First-principles data

According to SevenNet-0 (machine-learned potential), ScRbO$_{2}$ [I$\bar{4}$2d] has a bulk modulus of 45 GPa.

According to HSE12s+SOC, an InZnPt(110) slab [F$\bar{4}$3m] (10.9 Å film) (remark: doubtful: it includes the strain energy of another functional's geometry) has a surface energy of 1.0 J/m².

At the r²SCAN+SOC level, a Cd$_{2}$RaSb$_{2}$(11$\bar{2}$0) slab [P$\bar{3}$m1] (12.0 Å film) (remark: doubtful: it includes the strain energy of another functional's geometry) shows a surface energy of 0.4 J/m².

At the vdW-DF level, a Zn-for-In substitution in InAgPdHf [F$\bar{4}$3m] (1 in 8) (remark: doubtful: it includes the strain energy of another functional's geometry) shows a substitution energy of -0.3 eV.

At the GGA-PBEsol level, a NiFe$_{4}$Mn$_{2}$(11$\bar{2}$0) slab [R$\bar{3}$m] (6.0 Å film) (remark: doubtful) shows a work function of 4.3 eV.

According to r2SCAN meta-GGA, BiGaRbH [P3m1] has an energy of formation of -0.3 eV per atom.

At the r²SCAN+D3(BJ)-ATM level, F substituting for O (site 4 of 5) in Y4HfZrO10 [P-1] (1 in 20) shows a net spin moment of the cell of 1 μB and a largest spin moment on one atom of 0.185 μB.

At the r²SCAN+SOC level, Fe3Al5 [P4/mmm] shows a density of states within about 0.2 eV of the Fermi level of 0.531 states/eV per atom.

At the HSEsol+SOC level, TaLaSi$_{3}$ [P6$_{3}$/mmc] shows a calculated band gap of 0.0 eV.

At the DFT-LDA level, a Sc$_{3}$SiN(100) slab [P4/mbm] (9.1 Å film) shows a density of states within about 0.2 eV of the Fermi level of 0.945 states/eV per atom.

According to DFT-LDA, a (110) slab of CuHfSc$_{2}$ (about 9 Å thick (on the ordered crystal's own axes), with Au for the outermost Cu) has a density of states within about 0.2 eV of the Fermi level of 1.063 states/eV per atom.

According to rVV10, ZrTiS2Se2 [Cm] has a volume of 23 Å³ per atom.

At the HSE06 hybrid DFT level, Hg substituting for Al in AgAlTe2 [I-42d] (1 in 8) shows a substitution energy of 1.9 eV.

In the lab, GeO2 (P42/mnm) shows a volume of 9.22 Å³/atom (diffraction). According to GGA-PBEsol, beta-cristobalite-type GeO$_{2}$ [I$\bar{4}$2d] has a volume of 16 Å³ per atom.

According to GGA-PBEsol, BiSr$_{3}$Ba$_{3}$Sb$_{2}$Cl$_{3}$ [Cm] (remark: doubtful) has a mean electronic relative permittivity of 7.429 and a long-wavelength refractive index (mean over directions) of 2.726.

According to vdW-DF3-opt2, an Al$_{4}$NiSc$_{2}$Si$_{2}$(101) slab [I4/mmm] (7.8 Å film) has a work function of 4.4 eV.

According to PET-OMat-S (machine-learned potential), a neutral N vacancy (next to 3 Al and 1 In) in InAlN2 [P3m1] (36-atom cell, from the pure elements) has a defect formation energy of 3.0 eV.

According to r2SCAN meta-GGA, a Hg-for-Zn substitution in ZnY$_{4}$Se$_{3}$ [Pm$\bar{3}$m] (1 in 4) has a lattice constant a of 5.808 Å, a mean distance from the doped site to its 6 nearest neighbours of 2.992 Å and a change in volume per atom of 0.830 %.

At the r2SCAN meta-GGA level, Ni3Zn [Pm-3m] shows a density of states within about 0.4 eV of the Fermi level of 0.845 states/eV per atom, a spin polarisation near the Fermi level of -55.01 % and a largest spin moment on one atom of 0.502 μB.

At the optPBE-vdW level, the (11-20) surface of Cu2SnP2 [P-3m1] (7.6 Å film) shows a work function of 4.7 eV.

According to r2SCAN meta-GGA, a Zn-for-Al substitution in Al$_{4}$GaRhSc [P4/mmm] (1 in 16) has a lattice constant a of 4.182 Å, a lattice constant c of 6.691 Å, a mean distance from the doped site to its 11 nearest neighbours of 2.810 Å and a change in volume per atom of -0.159 %.

At the GGA-PBEsol level, the (110) surface of CoPt4Zn [P4/mmm] (5.8 Å film) shows a net moment of 0.5 μB per atom.

According to rVV10, As substituting for Te (site 1 of 6) in TiMo3S2Te6 [P3m1] (1 in 24) has a substitution energy of 0.5 eV.

According to GGA-PBEsol, Sc3Ru2Al [P4/mmm] has a calculated band gap of 0.0 eV.

At the r²SCAN+SOC level, an Al-for-Zn substitution in ZnRhHfSc [P4mm] (1 in 8) shows a density of states within about 0.4 eV of the Fermi level of 0.592 states/eV per atom.

At the SG4 level, the (0001) surface of Ni3AuBi8 [R-3] (11.2 Å film) (remark: doubtful: it includes the strain energy of another functional's geometry) shows a surface energy of 0.9 J/m².

At the HSE06 hybrid DFT level, the (11-20) surface of Nb2CSb [R-3m] (8.2 Å film) (remark: doubtful: it includes the strain energy of another functional's geometry) shows a surface energy of 2.1 J/m².

At the r2SCAN meta-GGA level, neutral antisite Ni on the Pt sublattice in Cu$_{8}$AgNiPt$_{2}$ [P2/m] (24-atom cell) shows a density of states within about 0.4 eV of the Fermi level of 0.597 states/eV per atom.

According to rSCAN, neutral antisite Se on the Sn sublattice in SnPb$_{2}$SeTe$_{2}$ [P3m1] (24-atom cell) has a net spin moment of the cell of 1.992 μB and a largest spin moment on one atom of 0.534 μB.

According to r2SCAN meta-GGA, an O-for-N substitution in CdCo$_{3}$N [Pm$\bar{3}$m] (1 in 7) (remark: doubtful) has a density of states within about 0.4 eV of the Fermi level of 0.454 states/eV per atom.

At the WC level, a (010) slab of Rh$_{2}$Cr (about 14 Å thick ({10-10} on the underlying hexagonal axes), with Ir for the outermost Rh) shows a density of states within about 0.2 eV of the Fermi level of 1.267 states/eV per atom.

At the WC level, an Al$_{2}$Ag$_{2}$Ba(100) slab [P4/nmm] (6.9 Å film) (remark: doubtful: it includes the strain energy of another functional's geometry) shows a surface energy of 0.9 J/m².